First-principles data

K2CuO2 [Immm] by r2SCAN meta-GGA → calculated band gap 1.27 eV
Co$_{2}$As [P-62m] by GGA-PBE → calculated band gap 0.00 eV
Ni$_{3}$S$_{2}$ [Im-3m], without spin polarization by r2SCAN meta-GGA → calculated band gap 0.00 eV [experiment: Ni3S2 (R32): band gap 0 eV (a metal, no gap)]
SrO [P6$_{3}$/mmc] by HSE06 hybrid DFT → calculated band gap 4.67 eV [experiment: SrO (Fm-3m): band gap 5.8 eV]
MoK$_{2}$Cl$_{4}$ [I4/mmm] by HSE06 hybrid DFT → calculated band gap 3.35 eV
Co3NiB4 [Pmm2] by r2SCAN meta-GGA → calculated band gap 0.00 eV
Ga$_{5}$MnZr [P4/mmm] by r2SCAN meta-GGA → calculated band gap 0.00 eV
CdCu$_{2}$GeS$_{4}$ [Cmc2$_{1}$] by HSE06 hybrid DFT → calculated band gap 1.44 eV [experiment: CdCu2GeS4 (orthorhombic wurtzite-like, Pmn21): band gap 2.05 eV (quoted from earlier experiment)]
Al$_{2}$Lu$_{2}$SrO$_{7}$ [I4/mmm] by PBE0 → calculated band gap 6.58 eV
RbCH$_{4}$(HF$_{2}$) [Imm2] by HSE06 hybrid DFT → calculated band gap 8.58 eV
FeMnS$_{2}$ [I-42d] by r2SCAN meta-GGA → calculated band gap 0.38 eV
CrMn$_{2}$Na$_{3}$O$_{6}$ [C2/m] by r2SCAN+U+rVV10 → calculated band gap 1.22 eV
MnNiCl$_{6}$ [R-3] by r2SCAN+U+rVV10 → calculated band gap 0.56 eV
LuW5B4 [Pmmm] by r2SCAN meta-GGA → calculated band gap 0.00 eV
Na2TiS3 [C2/m] by HSE06 hybrid DFT → calculated band gap 2.03 eV
SnPt$_{4}$MgY$_{4}$ [P4/mbm] by r2SCAN meta-GGA → calculated band gap 0.00 eV